DFT results

[r2SCAN+rVV10//rev-vdW-DF2] adsorbed MoOI₂ on Mo(110) with preadsorbed O at 8.0 atoms/nm², 1.12 nm² cell (remark: the same calculation in rev-vdW-DF2 missed its lab check on clean surfaces; the layer rearranges into a higher form than its reference, and a lower one may exist): adsorption energy E_ads (negative = bound) = -4.77 eV
[r2SCAN+rVV10] clean (100)-oriented TiN surface, reaction [C6H6N]* + Zr(NMe2)4 → NMe2* + [C6H6N]Zr(NMe2)3 (Zr(NMe2)4 = tetrakis(dimethylamido)zirconium) at a full inhibitor layer of aniline (bound by aniline → C6H6N* + ½ H2; 4.5 per nm²), 1.78 nm² cell (remark: not checked against measurements; from a constrained structure, not a true saddle): apparent activation energy relative to the separated reactants = 3.32 eV
[RPBE] V3PN (Cmcm) (remark: not checked against measurements; the phonons aren't converged): electron-phonon interaction constant lambda = 1.23, transport electron-phonon coupling constant λ_tr along a = 1.32, transport electron-phonon coupling constant λ_tr along b = 1.06, transport EPC constant λ_tr (c axis) = 1.13, logarithmic average phonon frequency ω_log = 14.8 meV; vs experiment: electron–phonon coupling constant = 0.55 (polycrystal, by McMillan's formula, McMillan formula from Tc and Debye temperature)
[rev-vdW-DF2//r2SCAN+rVV10] amorphous-phase AlOF, reaction Al* + 3 F* + 2 HCl(g) → Al vacancy + AlFCl2(g) + 2 HF(g) at a top Al atom (originally bonded to 4 F and 2 O), in a rebuilt form of the surface, 1.39 nm² cell (remark: r2SCAN+rVV10 missed its lab check on which materials etch; one site of one small amorphous model): ΔE_rxn per atom removed (overall reaction) = 5.15 eV